{"formula": "w-indium mononitride", "case": "-1.5% [0001] uniaxial strain", "xc": "DFT (PBE)", "V/N [A^3/atom]": 16, "experiment": "unstrained InN (P63mc): volume 15.39 Å³/atom (diffraction)"}
{"formula": "TaSiCSn", "sg": "P3m1", "case": "at 10 GPa", "xc": "WC", "V/N [A^3/atom]": 16}
{"formula": "NaSb2", "sg": "Fd-3m, #227", "xc": "SevenNet-0 (machine-learned potential)", "V/N [A^3/atom]": 30}
{"formula": "wurtzite MgO", "sg": "P63mc", "xc": "rigid-ion Morse (force field)", "V/N [A^3/atom]": 12, "experiment": "MgO (Fm-3m): volume 9.34 Å³/atom (296 K, diffraction)"}
{"formula": "CdHg2Mg3Te6", "sg": "Pm, #6", "xc": "SevenNet-l3i5 (machine-learned potential)", "V/N [A^3/atom]": 36}
{"formula": "Co3NiV8", "sg": "Pm-3m, #221", "xc": "DFT (PBEsol)", "V/N [A^3/atom]": 14}
{"formula": "MoO6W", "sg": "P4/mmm, #123", "case": "under 5 GPa", "xc": "DFT (PBE)", "V/N [A^3/atom]": 14}
{"formula": "BaAl2ZrO6", "sg": "R32", "xc": "rigid-ion Morse (force field)", "V/N [A^3/atom]": 11}
{"formula": "AuF4Ga", "sg": "Cmmm, #65", "xc": "r²SCAN+D3(BJ)", "V/N [A^3/atom]": 15}
{"formula": "vacancy-ordered double perovskite potassium hexachlorotitanate(IV)", "sg": "Fm-3m, #225", "xc": "DFT (PBE)", "V/N [A^3/atom]": 28, "experiment": "volume 26.08 Å³/atom (diffraction)"}
{"formula": "Mo3SiC4", "sg": "P-43m", "xc": "optB86b-vdW", "V/N [A^3/atom]": 12}
{"formula": "NaNbWO6", "sg": "Imma", "xc": "DFT (PBEsol)", "V/N [A^3/atom]": 15}
{"formula": "GaInNSb", "sg": "P3m1, #156", "case": "ε_biax = -1% in the (0001) plane", "xc": "MACE-MPA-0 (machine-learned potential)", "V/N [A^3/atom]": 22}
{"formula": "AlCuTi2", "sg": "Cmmm, #65", "case": "+1.2% [100] uniaxial strain", "xc": "PET-OMat-S (machine-learned potential)", "V/N [A^3/atom]": 15}
{"formula": "Bi2O6PbSn", "sg": "R3, #146", "xc": "DFT-LDA", "V/N [A^3/atom]": 15}
{"formula": "Pt5SnPb", "sg": "P4/mmm", "xc": "PET-MAD-S 1.6 (machine-learned potential)", "V/N [A^3/atom]": 18}
{"formula": "A15 SbTi3", "case": "-3% [110] uniaxial strain", "xc": "PET-OMAD-S (machine-learned potential)", "V/N [A^3/atom]": 17, "experiment": "unstrained SbTi3 (Pm-3n): volume 17.76 Å³/atom (diffraction)"}
{"formula": "LaNaO6Sn2", "sg": "I-42m, #121", "xc": "DFT (r2SCAN)", "V/N [A^3/atom]": 13}
{"formula": "PdMg", "sg": "P4/mmm", "xc": "WC", "V/N [A^3/atom]": 16, "experiment": "PdMg (Pm-3m): volume 15.78 Å³/atom (diffraction)"}
{"formula": "phenacite-type trigermanium tetranitride", "xc": "DFT (PBE)", "V/N [A^3/atom]": 13}
{"formula": "SnGe", "sg": "F222", "xc": "SevenNet-l3i5 (machine-learned potential)", "V/N [A^3/atom]": 24}
{"formula": "BeCdP4Si2", "sg": "I-4, #82", "case": "under 4 GPa", "xc": "PET-OMat-S (machine-learned potential)", "V/N [A^3/atom]": 18}
{"formula": "TiW", "sg": "Cmmm, #65", "xc": "DFT (r2SCAN)", "V/N [A^3/atom]": 16}
{"formula": "NaNbN2", "sg": "R-3m", "case": "-1% uniaxial strain along [1-100]", "xc": "MACE-MPA-0 (machine-learned potential)", "V/N [A^3/atom]": 12}
{"formula": "Ca2Pb3Sn3", "sg": "P-4m2, #115", "xc": "DFT (PBEsol)", "V/N [A^3/atom]": 27}
{"formula": "Ir3LaSi2", "sg": "P6/mmm, #191", "case": "ε_biax = -1% in the (0001) plane", "xc": "PET-MAD-S 1.6 (machine-learned potential)", "V/N [A^3/atom]": 17}
{"formula": "L10 RhTi", "case": "ε_biax = +3.6% in the (001) plane", "xc": "DFT (r2SCAN)", "V/N [A^3/atom]": 15, "experiment": "unstrained RhTi (P4/mmm): volume 14.60 Å³/atom (diffraction)"}
{"formula": "HfSi5N8", "sg": "I-4", "case": "-1.6% uniaxial strain along [001]", "xc": "DFT (PBEsol)", "V/N [A^3/atom]": 10}
{"formula": "MoSe4W", "sg": "P-6m2, #187", "xc": "DFT-LDA", "V/N [A^3/atom]": 19}
{"formula": "tin(IV) oxide", "sg": "C2/c, #15", "xc": "DFT (PBE)", "V/N [A^3/atom]": 17, "experiment": "SnO2 (P42/mnm): volume 11.91 Å³/atom (diffraction)"}
{"formula": "MAX-phase CGaMo2", "case": "ε_biax = -1.2% in the (11-20) plane", "xc": "DFT (PBEsol)", "V/N [A^3/atom]": 13}
{"formula": "Cd4SSe3", "sg": "P4/mmm, #123", "xc": "rVV10", "V/N [A^3/atom]": 23}